Calculated properties

When a film, in (10-10) orientation, of TeZn (approximately 11 Å thick) is calculated with HSE06, the electron affinity χ is 3.05 eV.

We ran r²SCAN+D3(BJ)-ATM on a (001)-oriented surface of trirutile-type F6Li2Ti (film thickness 9.1 Å) and found that its surface formation energy is 0.40 J m⁻².

We ran PBEsol on a (010)-oriented surface of ordered Si0.5Ge0.5O2 (Cmmm, no. 65) (film thickness 15.5 Å) (remark: doubtful: it includes the strain energy of another functional's geometry) and found that its surface formation energy is 1.15 J m⁻².

When a (0001)-oriented surface of alpha-quartz O2Si (film thickness 7.4 Å) is calculated with PBEsol+D3(BJ), the computed direct band gap is 3.451 eV. Measurements on bulk O2Si (P42/mnm) find an optical gap of 8.75 eV (single crystal, 290 K, optical absorption threshold).

We ran PBEsol on a neutral vacant hydrogen site (Va_H) in Cs2FH (R-3m, no. 166) (calculated in a cell of 28 atoms) and found that its mean outward NN displacement Δr around the defect is 0.103 Å and its maximum host-atom displacement Δr_max is 0.103 Å.

When ordered Zn0.5Cd0.5Te (P-4m2, no. 115) is calculated with LDA, the average volume per atom is 30.0 A^3/atom.

We ran PBEsol on a film, in (111) orientation, of La3Mg (approx. thickness 12 Å, Ag instead of the outermost La) and found that its nearest-neighbor distance averaged over all atoms is 3.007 Å, its distance between the outermost atomic planes is 8.218 Å and its shortest interatomic distance between a substituted site and the remainder of the film is 2.816 Å.

When B3C6N2P (P1, no. 1) is calculated with PBEsol, the average volume per atom is 6.6 A^3/atom.

We ran PBE on a (010)-oriented surface of AlAs2Ga3P2 (Cm, no. 8) (film thickness 9.8 Å) (remark: doubtful: it includes the strain energy of another functional's geometry) and found that its surface formation energy is 0.67 J m⁻².

When a 2D sheet of As2SSe2 is calculated with PBEsol, the computed max. energy gap near EF is 0.898 eV and the computed occupied-unoccupied gap is 0.898 eV.

When tellurium on the bromine site (Te_Br) in B2 BrCs (on 1 of 16 sublattice sites) is calculated with HSE06, the computed max. energy gap near EF is 3.220 eV, the computed occupied-unoccupied gap is 1.230 eV, the total magnetization of the cell is 1 Bohr magnetons and the largest single-site spin moment (m_max) is 0.462 Bohr magnetons. Measurements on undoped BrCs (CsCl type, Pm-3m) find a band gap of 7.3 eV (mostly low-temperature values).

We ran PBE on oxygen on the nitrogen site (O_N) (site 2 of 2) in C2Hf5N3 (C2/m, no. 12) (on 1 of 9 sublattice sites) and found that its substitutional energy is -1.57 eV.